First-principles data

At the DFT-r2SCAN level, Co₂P [Fm3̄m] shows an average volume per atom of 11 Å³ per atom. As measured, Co2P (Pnma) has a volume of 10.92 Å³/atom (diffraction).
According to DFT-PBEsol, ordered Cs₀.₇₅K₀.₂₅I [Pm3̄m] has a ⟨ε∞⟩ of 2.877, a long-wavelength index of refraction (isotropic average) of 1.696 and a birefringence Δn (ne − no) of 0.000.
According to DFT-PBEsol, MgNaAs [P4/nmm] (+2% biaxial strain in the (001) plane, other dimensions held) has an average nearest-neighbor distance of 2.796 Å, a smallest first-neighbour distance of sodium of 2.983 Å and a distance from sodium to the furthest atom in its first coordination sphere of 3.682 Å.
At the DFT-PBE level, Li2O [Fm-3m] shows a bulk modulus K of 80 GPa. Experiment gives it a bulk modulus of 82 GPa (300 K, from elastic constants by inelastic neutron scattering).
According to DFT-PBEsol, SnPbS₂ [R3̄m] has an average volume per atom of 25 Å³ per atom.
According to DFT-PBEsol, ordered In₀.₅Al₀.₅P [P4̄m2] (+2.4% biaxial strain in the (100) plane) has a bulk modulus K of 66 GPa.
At the DFT-PBEsol level, A15 Ta₃Sb shows a ρ(300 K) of 56 μΩ·cm.
At the DFT-PBEsol level, YAgCs₂Br₆ [Fm3̄m] (remark: without LO-TO splitting) shows a highest phonon wavenumber at q = 0 (without LO–TO splitting) of 195 cm^-1.
According to DFT-PBE, PtCd [P6̄m2] has an average volume per atom of 18 Å³ per atom.
According to DFT-PBEsol, Ga₃Ta [I4/mmm] (-1.2% biaxial strain in the (001) plane) has an ab-plane electron-phonon resistivity at 300 K of 24.21 μΩ·cm, a phonon contribution to the c-axis resistivity at 300 K of 25.28 μΩ·cm, an e-ph coupling constant of 0.171 and an average distance an electron travels between collisions at 300 K of 19.36 nm.
At the DFT-PBE level, marcasite-type FeSe2 [Pnnm] shows an average volume per atom of 17 Å³ per atom. When FeSe2 (Pnnm) is measured, the volume is 16.48 Å³/atom (50 K, diffraction).
According to PBEsol on HSE06 bands + SOC, GeC [R-3m] (-1.2% biaxial strain in the (0001) plane) has an isotropically averaged electron mobility μe at 300 K of 540.4 cm²/(V s) and an average electron mobility in the strained plane at 300 K of 458.3 cm²/(V s).
According to DFT-PBEsol, rock-salt NaCl has a Poisson's ratio (Hill) of 0.254, an isotropic aggregate VP of 4.574 km/s, a speed of sound (shear waves, polycrystal) of 2.626 km/s and a Debye temperature from elastic constants of 310.0 K. Measurements on NaCl (Fm-3m) find a Poisson's ratio of 0.25 (cubic, polycrystal, 293 K), a longitudinal speed of sound of 4.528 km/s (rock salt, 297 K, Hill average from single-crystal constants, resonance), a transverse speed of sound of 2.58 km/s (halite, 298 K, isotropic average from elastic moduli) and a Debye temperature of 280 K (calorimetric, Debye fit near T = 0.3 theta).
At the DFT-r2SCAN level, TiSiC₂ [P4̄m2] (remark: without LO-TO splitting) shows a highest phonon wavenumber at q = 0 (without LO–TO splitting) of 774 cm^-1.
At the DFT-PBEsol level, Hg₂La [P6/mmm] shows a Debye temperature from elastic constants of 178.8 K.
At the optB86b-vdW level, CsCl-type AlCo (remark: doubtful) shows a Fermi velocity averaged over the Fermi surface of 2.896 10⁵ m/s.